Simulation summary

Compound, Symmetry, observed, Theory, Remark, E_form [eV per atom]
ScGa2, No. 191, -, RPA@r2SCAN, doubtful: it includes the strain energy of another functional's geometry, -0.6
M-YTaO4, No. 15, "formation enthalpy -2067 kJ/mol (powder, 298 K, oxide melt solution calorimetry)", r2SCAN+D3(BJ)-ATM, doubtful: it includes the strain energy of another functional's geometry, -3.6